According to LDA, Fe3Al (Fm-3m) (+0.75% uniaxial strain along [110]) has an electronic DOS in a window of about ±0.2 eV centered on the Fermi energy of 1.174 states/eV per atom, a mean Fermi velocity ⟨vF⟩ of 1.843 10⁵ m/s, a spin polarization ratio near the Fermi energy of 8.90 %, a maximum atom-resolved spin moment of 2.184 Bohr magnetons, a MCA energy (positive for easy-axis anisotropy) of 0.005 meV/atom and a K_MCA (> 0 for an easy axis) of 0.079 MJ/m³. Experiment gives unstrained Fe3Al (D03, Fm-3m) a magnetic anisotropy constant of -0.008 MJ/m³ (300 K, ordered). Experiment gives unstrained Fe3Al (Fm-3m) an ordered moment of 1.5 μB (for Fe).